Simulation summary

We ran B3LYP on BaBrCuO2Sr (R3m, #160) (1/1 SL) and found that its calculated E_gap is 4.47 eV.
When Co3FeNi3Ru (P-4m2, #115) (1/1 SL) is calculated with r2SCAN+rVV10, the calculated E_gap is 0.00 eV.
We ran GLLB-SC on a 2D slab of lead selenide and found that its calculated E_gap is 3.58 eV.
When S3SeSnZr (P3m1, #156) is calculated with HSE06@PBE, the calculated E_gap is 1.23 eV.
We ran HSE03 on AsFeGaO6Sb (R3, #146) (1/1 SL) (remark: not the ground state) and found that its calculated E_gap is 2.68 eV.
We ran LDA (VWN) on a 2D slab of SSeV (bilayer, 0° twist, Se atop Se) and found that its calculated E_gap is 0.00 eV.
When wurtzite gallium nitride (P63mc, #186) is calculated with PBE+D3, the calculated E_gap is 1.92 eV. As measured, it has a band gap of 3.4 eV (hexagonal).
When chalcopyrite silver indium selenide is calculated with PBE0, the calculated E_gap is 1.58 eV. Measurements on it find a band gap of 1.2 eV (chalcopyrite, direct).
We ran GW (G₀W₀@PBE) on tantalum dioxyfluoride (P4/mmm, #123) and found that its calculated E_gap is 2.91 eV. In experiments on TaO2F (Pm-3m), the optical gap is 4.1 eV (powder, diffuse reflectance).
When a 2D slab of ILuPTl is calculated with rev-vdW-DF2, the calculated E_gap is 2.18 eV.
We ran PBE on AuO2Pb (P63/mmc, #194) and found that its calculated E_gap is 0.00 eV.
We ran WC on GeSiVZr (Pmm2, #25) and found that its calculated E_gap is 0.00 eV.
We ran LDA on a sheet of Bi2SeTe2 (two layers, turned 180°, Te over Te) and found that its calculated E_gap is 0.52 eV.
We ran HSE06 on BaSrTi2O6 (P4/mmm) (1 + 1 superlattice) and found that its calculated E_gap is 3.25 eV. Measurements on BaSrTi2O6 (alloy, Pm-3m) find a band gap of 3.46 eV (film, optical absorption edge).
We ran HSE06@PBE on HgTe (P3221) and found that its calculated E_gap is 1.01 eV. When HgTe (zincblende, F-43m) is measured, the band gap is 0.0 eV (298 K, zero-gap, direct).
When a 2D slab of In2SSe (untwisted bilayer, S facing a hollow of the other layer) is calculated with HSE06@PBE, the calculated E_gap is 1.82 eV.
When AlInN2 (Pmn21, #31) is calculated with HSE06@PBE, the calculated E_gap is 2.00 eV. In the lab, Al0.5In0.5N (alloy, wurtzite, P63mc) shows an optical gap of 2.56 eV (film, sputtered on sapphire, degenerate n-type 10^20-10^21 cm-3, Burstein-Moss shifted).
We ran GW (G₀W₀@PBE) on YBiO2Cl2 (P4mm) (1 + 1 superlattice) and found that its calculated E_gap is 4.14 eV.
We ran PBE0 on scandium tantalate (Cmmm, #65) and found that its calculated E_gap is 4.89 eV.
We ran PBE+D3(BJ) on S2Se2SnZr (Pm, #6) (3/3 SL) and found that its calculated E_gap is 0.00 eV.
We ran r2SCAN+rVV10 on PbSeSnTe (P4/mmm, #123) and found that its calculated E_gap is 0.00 eV.
When AlAsGaSb (Pm, #6) (1/1 SL) is calculated with LDA (remark: doubtful: the gap is so narrow that the bands may be crossed or inverted), the calculated E_gap is 0.02 eV.
We ran r2SCANh on GaIn2N4Sc (R-3m, #166) and found that its calculated E_gap is 2.40 eV.
When AsGa2N (P3m1, #156) is calculated with LDA, the calculated E_gap is 0.00 eV.